{"compound": "WPt5", "space_group": "P4/mmm", "system": "at 16 GPa", "method": "PET-OMat-S (machine-learned potential)", "volume [A^3/atom]": 14.7}
{"compound": "InPt₂Y₂", "space_group": "P4/mbm, no. 127", "system": "-1.5% (001) biaxial strain", "method": "r2SCAN meta-GGA", "volume [A^3/atom]": 21.7}
{"compound": "ε1-Cu3Ge", "space_group": "Pmmn", "system": "-1% biaxial strain in the (001) plane", "method": "r2SCAN meta-GGA", "longest Cu–neighbour distance in the first coordination sphere [angstrom]": 2.687, "lattice strain perpendicular to the (001) planes [%]": 1.225}
{"compound": "LaTlInSbSe4", "space_group": "P2/m", "method": "r2SCAN meta-GGA", "remark": "doubtful: the gap is so narrow that the bands may be inverted", "hole effective mass (harmonic mean over directions) [m₀]": 0.335}
{"compound": "AgAlCuPt", "space_group": "Pmmm, no. 47", "system": "+0.8% (001) biaxial strain", "method": "PET-MAD-S 1.6 (machine-learned potential)", "energy relative to the unstrained structure [meV/atom]": 1.201, "mean biaxial stress (tension positive) [GPa]": 1.677}
{"compound": "Al₃Ga₂N₆Na₃", "space_group": "P6̄, no. 174", "method": "r2SCAN meta-GGA", "density [g cm⁻³]": 3.649, "⟨d_NN⟩ [angstrom]": 1.936, "a [angstrom]": 6.805, "unit-cell edge length c [angstrom]": 4.236, "average of the 4 shortest interatomic distances from the Al site [angstrom]": 2.052}
{"compound": "Rb2CuTlF6", "space_group": "Fm-3m", "method": "MS1", "mean density of states in a window of roughly ±0.2 eV centred on E_F [states/eV per atom]": 0.404, "max. atomic spin moment m_s [Bohr magnetons]": 0.000}
{"compound": "CoPd₄RuSi₃", "space_group": "Amm2, no. 38", "method": "r2SCAN meta-GGA", "remark": "without LO-TO splitting", "ω_max(Γ) [1/cm]": 406}
{"compound": "ScGeBiTe4", "system": "sheet, +3% biaxial strain in its plane", "method": "GW (G0W0@PBEsol)", "computed direct band gap [eV]": 1.204}
{"compound": "ordered Cd₀.₅Zn₀.₅Se₀.₅Te₀.₅", "space_group": "R3m, no. 160", "method": "PBE0", "computed direct band gap [eV]": 1.434}
{"compound": "InAl3P3Sb", "space_group": "Pmm2", "system": "on the lattice of InAl3P3As", "method": "rev-vdW-DF2", "computed band gap [eV]": 0.84}
{"compound": "ordered Hg₀.₄Cd₀.₆Se₀.₈Te₀.₂", "space_group": "Imm2, no. 44", "method": "DFT (PBEsol)", "formation energy per atom [eV atom⁻¹]": -0.38}
{"compound": "S₂Se₄VZr₂", "space_group": "P3m1, no. 156", "method": "HSE03", "computed band gap [eV]": 0.00}
{"compound": "CaGeTe₂", "space_group": "Fd3̄m, no. 227", "method": "vdW-DF3-opt2", "computed direct band gap [eV]": 1.800}
{"compound": "Ge₂Mo₂Nb", "space_group": "P4/mbm, no. 127", "method": "SevenNet-l3i5 (machine-learned potential)", "formation energy per atom [eV atom⁻¹]": -0.17}
{"compound": "RbKZnSe", "space_group": "F-43m", "method": "MS-B86bl", "volume [A^3/atom]": 35.4}
{"compound": "Al₃Ni₃RuTi", "space_group": "Amm2, no. 38", "method": "SevenNet-l3i5 (machine-learned potential)", "lowest optical-branch frequency at the BZ center (negative for an imaginary mode) [1/cm]": 78.28}
{"compound": "Ba₂CdF₂Se₂", "space_group": "P4̄m2, no. 115", "system": "shear strain of +2.4% between the [100] and [001] directions", "method": "Hartree-Fock", "computed direct band gap [eV]": 9.264}
{"compound": "D03 Fe₃Ga", "space_group": "Fm3̄m, no. 225", "method": "DFT (PBEsol)", "volume [A^3/atom]": 11.4, "observed": "Fe3Ga (Pm-3m): volume 12.67 Å³/atom (diffraction)"}
{"compound": "BCoMgMn₂", "space_group": "P4/mmm, no. 123", "method": "DFT (PBEsol)", "net magnetic moment μ [μB/atom]": 1.21}
{"compound": "B₄CoNi₂Pt", "space_group": "Pm, no. 6", "method": "DFT (PBEsol)", "average of the 7 shortest interatomic distances from the Pt site [angstrom]": 2.274}
{"compound": "Ca₂Mg₅Si₃", "space_group": "P4mm, no. 99", "system": "lattice parameters set to Sr₂Mg₅Si₃ values", "method": "DFT (PBEsol)", "computed band gap [eV]": 0.00}
{"compound": "AuRhSb₂Ta₁₂", "space_group": "Pmm2, no. 25", "system": "(001) biaxial strain, ε_∥ = +1.6%, ε_⊥ = 0", "method": "r2SCAN+SOC", "mean density of states in a window of roughly ±0.4 eV centred on E_F [states/eV per atom]": 0.758, "energy relative to the unstrained structure [meV/atom]": 14.02, "mean biaxial stress (tension positive) [GPa]": 7.563}
{"compound": "CoFe", "space_group": "C2/m", "system": "+1.5% biaxial strain in the (001) plane", "method": "PBEsol+DMFT", "largest lasting magnetic moment of any d shell in the paramagnetic regime [Bohr magnetons]": 0.725, "largest instantaneous d-electron local moment [Bohr magnetons]": 1.972, "quasiparticle mass enhancement": 1.805}